compound  space group  system  method  result  measured
CaZn₂PCl₃  Pm  using the CaZn₂PBr₃ cell parameters  GW (G₀W₀@HSE06)  calculated smallest direct gap 4.122 eV  -
BeZnGe₂As₄  I-4  uniaxial strain ∥ [110]: +0.5%  WC  energy relative to the unstrained cell 0.183 meV/atom; uniaxial stress, positive in tension 0.585 GPa  -
layered hexagonal MgMoN₂  -  uniaxial strain ∥ [0001]: +1%  TM  volume 9.7 Å³/atom  unstrained MgMoN2 (P63/mmc): volume 9.68 Å³/atom (298 K, diffraction)
TbSF  P4/nmm  -  PBEsol  volume 16.0 Å³/atom  volume 16.55 Å³/atom (diffraction)
Ga₂Al₂N₃As  Cm  -  r2SCAN  density 4.769 g/cm³; mean distance to the nearest neighbour 1.983 Å; lattice constant a 12.36 Å; lattice constant b 3.350 Å; lattice constant c 5.819 Å; β of the conventional cell 116.2 °  -
SnGe₃Si₈  P3m1  -  HISS+SOC  electron effective mass 0.27 m_e  -
InB₃Sb₂As₂  R3m  -  WC  volume 19.5 Å³/atom  -
TaWSe₃Te  P3m1  -  rVV10  density of states within about 0.2 eV of the Fermi level 0.565 states/eV per atom  -